DFT results

Calculations on the (111) surface of L12 Fe3Pt in Pm-3m (6.5 Å film) with PET-OMat-S (machine-learned potential) yield an E_surf of 1.96 J/m2.

Calculations on Co2Ni2Cu in Immm with DFT (PBEsol) yield a total magnetic moment per atom of 0.86 μB per atom.

With DFT (PBEsol), we obtain for C₂NZr₃ in P6₃22 (remark: doubtful) a ΔH_mix relative to ZrN (P63/mmc) and ZrC (P63/mmc) of 21.47 meV/atom.

Calculations on CoFe₂MnNi₂ (001) in P2/m (6.1 Å film) with LDA (VWN) (remark: doubtful) yield a spin polarisation in the vicinity of the Fermi level of -29.87 %.

Calculations on AlCo₂Ti (110) in P4/mmm (4.1 Å film) with DFT-LDA (remark: doubtful: it includes the strain energy of another functional's geometry) yield an E_surf of 2.21 J/m2.

Calculations on Co₂Pd in P6̄m2 with DFT (PBE) yield a mean density of states in a window of roughly ±0.4 eV centred on EF of 0.975 states/eV per atom, a spin polarisation in the vicinity of the Fermi level of -67.00 % and a highest spin moment of any atom of 1.911 Bohr magnetons.

In the lab, N4Si3 (amorphous) shows an electron affinity of 2.1 eV. With PBE+D3(BJ), we obtain for β-N₄Si₃ (0001) (4.4 Å film) an electron affinity of 4.65 eV.

Calculations on a neutral Ge-on-Al antisite in LaAl2Ge2 in P-3m1 (under -1.5% of biaxial strain in the (0001) plane, 45-atom cell, from the pure elements) with DFT (PBEsol) yield a formation energy E_f of 0.69 eV.

As measured, CdS (phase not stated) has a band gap of 2.4 eV (bulk crystal). Calculations on rock salt CdS in Fm3̄m with DFT (PBE) yield a calculated bandgap energy of 0.25 eV.

Calculations on Pb₅S₄Se (100) in I4/mmm (6.3 Å film) with vdW-DF-C09 (remark: doubtful: it includes the strain energy of another functional's geometry) yield an E_surf of 0.80 J/m2.

With PBE+D3, we obtain for B substituting for Ge in GeSiS4 in I-4 (1 in 5) a calculated largest spacing between adjacent energy levels near the Fermi level of 2.083 eV and a calculated electronic gap between occupied and empty levels of 0.000 eV.

With DFT (PBEsol), we obtain for C₃NbTaTi (010) in Imm2 (4.4 Å film) an E_surf of 2.03 J/m2.

In the lab, W (Im-3m) shows a volume of 15.85 Å³/atom (diffraction). With DFT (PBE), we obtain for W an average volume per atom of 16.1 Å3/atom.

Calculations on Al₃Ru₂ (001) in I4/mmm (21.4 Å film) with r2SCAN meta-GGA (remark: doubtful) yield a mean density of states in a window of roughly ±0.2 eV centred on EF of 0.207 states/eV per atom.

With PBE+D3(BJ), we obtain for ZrSnN2Cl2 in C2/m an average volume per atom of 17.4 Å3/atom.

As measured, MnAlGe (P4/nmm) has an ordered moment of 1.4 μB (powder, for Mn, neutron diffraction). With rSCAN, we obtain for Cu2Sb-type MnAlGe in P4/nmm a mean density of states in a window of roughly ±0.4 eV centred on EF of 0.349 states/eV per atom, a spin polarisation in the vicinity of the Fermi level of 23.54 % and a highest spin moment of any atom of 2.279 Bohr magnetons.

As measured, bulk NiSi (Pnma) has a band gap of 0 eV (metallic, no gap). Calculations on orthorhombic NiSi (001) in Pnma (5.5 Å film) with vdW-DF-C09 yield a calculated bandgap energy of 0.00 eV.

Calculations on a 2D sheet of InS in P6₃/mmc (1 layer) with r2SCAN+rVV10 yield an electron effective mass of 0.25 m₀.

Calculations on AuPdSn₂ (101̄0) in P3̄m1 (7.3 Å film) with DFT (PBE) (remark: doubtful: the k-mesh, or the interpolation on it, may be too coarse) yield a mean density of states in a window of roughly ±0.2 eV centred on EF of 0.451 states/eV per atom.

Calculations on AgC₂ZnZr in I4̄m2 with DFT (PBE) yield a mean density of states in a window of roughly ±0.2 eV centred on EF of 0.436 states/eV per atom.

With PBE+D3(BJ), we obtain for Be₂CaGe₂ (100) in P4/nmm (8.1 Å film) a WF of 3.88 eV.

With DFT (PBE), we obtain for a 2D sheet of Cl₃IIn₄ an a of 4.646 Å, a mean nearest-neighbour (NN) spacing of 2.920 Å, a thickness between the outermost atoms of 3.483 Å, a mean bond length at the I site for 5-fold coordination of 3.273 Å and a mean bond length at the Cl site for 5-fold coordination of 3.223 Å.

With DFT (PBEsol), we obtain for Cu3AgI4 in P-43m a highest Gamma-point phonon wavenumber of the calculated cell of 151.0 cm⁻¹ and a ΔH_mix relative to CuI (F4̄3m) and AgI (F4̄3m) of 10.00 meV/atom.

With DFT (PBEsol), we obtain for V(Si) (q = 0) (site 1 of 2) in HfO₈Si₂Zr in I4̄m2 (36-atom cell) a cell spin magnetic moment of 4 Bohr magnetons and a highest spin moment of any atom of 0.787 Bohr magnetons.